trigonal Au3AgIn(11-20) surface (P3m1), 6.9 Å film by PBE (remark: doubtful: the k-mesh, or the interpolation on it, may be too coarse) → density of electronic states g(E) within roughly 0.2 eV on either side of the Fermi level 0.403 states/eV per atom
orthorhombic SnS(110) surface (Pnma), 3.8 Å film by LDA → calculated lowest direct band-gap energy E_dir 0.946 eV; vs lab value: bulk SnS (orthorhombic, Pnma): smallest direct gap = 1.3 eV
monoclinic ordered Si0.5Ge2.5N4 (Pm), neutral N vacancy (site 4 of 8), 28-atom cell by PBE+D3(BJ) (remark: doubtful: the moment doesn't fit the electron count, so bands are partly filled on this k-mesh) → total magnetic moment per cell 0.628 μB, max. atomic spin moment ms 0.154 μB
hcp Lu(0001) surface, 16.1 Å film by LDA (remark: doubtful: it includes the strain energy of another functional's geometry) → surface energy 1.34 J m⁻²
Y3ScIn4Al4N12 (P3m1), neutral Y-on-In antisite (site 1 of 2), 24-atom cell by HSE03 → calculated widest band gap in the vicinity of the Fermi level 2.307 eV, calculated energy of the lowest unoccupied state relative to the highest occupied state 2.307 eV
ZnSnO3 (C2/m), (001) surface, 12.0 Å film by HSE06@PBE → calculated band-gap energy 2.95 eV; vs lab value: ZnSnO3 (phase not stated): band gap = 3.5 eV (1e+20 carriers per cm³)
rhombohedral CdCrTe2 (R3m) by MACE-MPA-0 (machine-learned potential) → frequency of the lowest Γ-point optical mode (negative values denote imaginary frequencies) 28.46 cm^-1
face-centered cubic Co by PBE → a-axis length 3.526 Å, crystal density 8.929 g/cm³, average nearest-neighbor distance 2.493 Å, shortest interatomic distance 2.493 Å; vs lab value: a = 3.537 Å, density = 8.7 g/cm³ (α, fcc, high-temperature phase)
NaCl(001) surface, 5.6 Å film by PET-MAD-S 1.6 (machine-learned potential) → surface energy 0.19 J m⁻²; vs lab value: surface energy = 0.3 J/m² ((001) face, extrapolated to 0 K, cleavage or contact angle)
akimotoite (MgSiO3) (R-3), (0001) face, 18.3 Å film by HSE06@PBE → ionization energy 6.29 eV
Sb2Se2Te, two-dimensional (2D) nanosheet by PBE → EA 4.76 eV
triclinic ordered Sn0.25Ge0.25Si0.5O2 (P1) by PBEsol → elastic Debye temperature θD 322.6 K
monoclinic Al2GeSiO7(010) surface (Cm), 11.8 Å film by WC → ionization energy 7.06 eV
BaGa4Sn (P3m1), (11-20) surface, 9.5 Å film by PBEsol → density of electronic states g(E) within roughly 0.2 eV on either side of the Fermi level 0.427 states/eV per atom
orthorhombic W3Fe3Ge2 (Pmmm) by PBEsol → calculated band-gap energy 0.00 eV
MgSn2GeO4, sheet by r2SCAN (remark: doubtful: the cell and its end members may not have kept one structure) → mixing enthalpy ΔH_mix with respect to MgSn3O4 and MgGe3O4 in the same 2D structure 7.550 meV per atom
beta-GaN by PBEsol → a-axis length 4.498 Å, crystal density 6.110 g/cm³, average nearest-neighbor distance 1.948 Å, shortest interatomic distance 1.948 Å; vs lab value: a = 4.52 Å (cubic, 300 K), density = 6.095 g/cm³ (zincblende)
Zr3RhCu2 (Cmmm), (100) surface, 6.8 Å film by PBE → density of electronic states g(E) within roughly 0.2 eV on either side of the Fermi level 1.229 states/eV per atom
tetragonal ordered In0.25Ga0.25Al0.5N(100) surface (I-4), 6.8 Å film by r2SCAN → average nearest-neighbor distance 1.860 Å, slab thickness d between the centres of the outermost atoms 5.983 Å, shortest interatomic distance 1.511 Å
beta-Sn3N4 (P63/m), (0001) surface, 6.9 Å film by r2SCAN → ionization energy 6.06 eV; vs lab value: Sn3N4 (Fd-3m): ionisation energy = 5.9 eV (film)
triclinic ordered In0.2Al0.8Sb (P1), neutral Al vacancy (site 3 of 4), 30-atom cell, from the pure elements by SevenNet-l3i5 (machine-learned potential) → ΔEf 1.31 eV
monoclinic RbAuBr3 (C2/m) by PBEsol → mean atomic volume 32.4 Å3/atom; vs lab value: volume = 33.93 Å³/atom (diffraction)
MoSi2-type Cr2Al(110) surface, 6.2 Å film by LDA (remark: doubtful) → density of electronic states g(E) within roughly 0.2 eV on either side of the Fermi level 0.837 states/eV per atom
monoclinic Al4Hf2C5 (C2/m), B-for-C substitution (next to 5 Al), 1 in 15 by BLYP → density of electronic states g(E) within roughly 0.4 eV on either side of the Fermi level 0.201 states/eV per atom